Computed values

MgHg4S5 (magnesium mercury sulfide) (P3m1), P3m1 atomic arrangement with 10% mixed pairs / hybrid DFT (HSE06) / atomic volume: 25 Å³/atom
rock-salt CdS (Fm-3m) / DFT-LDA / atomic volume: 19 Å³/atom [experiment: CdS (F-43m): volume 24.81 Å³/atom (diffraction)]
RbAg2AuSe2 (rubidium silver gold selenide) (C2/m) / DFT (PBEsol) / atomic volume: 29 Å³/atom
Pd-Au-Sn compound Pd12AuSn3 (P4/mmm), -1% strain applied along the [001] axis / DFT (PBEsol) / mean density of states in a window of roughly ±0.4 eV centred on E_F: 0.721 states/eV per atom / strain energy: 0.466 meV/atom / applied uniaxial stress (σ > 0 for tension): -0.893 GPa
oxammite (C2H10N2O5) / HSE06+D3 / cell parameter a: 7.907 angstrom / unit-cell edge length b: 10.25 angstrom / unit-cell parameter c: 3.699 angstrom / mass per unit volume: 1.574 g/cm^3 / nearest-neighbor distance averaged over all atoms: 1.096 angstrom / shortest H–neighbor distance in the first coordination shell: 0.984 angstrom [experiment: a = 8.017, b = 10.309, c = 3.735 Å (diffraction, on the paper's own axes)]
Ce-Pd-Al-In compound CePd2Al3In5 (Cm) / HISS / mean density of states in a window of roughly ±0.4 eV centred on E_F: 0.199 states/eV per atom / degree of spin polarisation around E_F: -0.13 % / maximum local spin moment: 1.013 μB
LiBi4Nb3O14 (lithium bismuth niobium oxide) (C2/c), +4.5% shear deformation between [001] and [010] / DFT (r2SCAN) / hole eff. mass (directional harmonic avg.): 1.298 mₑ / strain energy: 4.670 meV/atom / shear stress: 2.431 GPa
W-Mo-Ru compound W3Mo2Ru5 (P4/mmm) / MACE-MPA-0 (machine-learned potential) / lowest zone-center optical phonon frequency (negative if imaginary): 45.96 cm⁻¹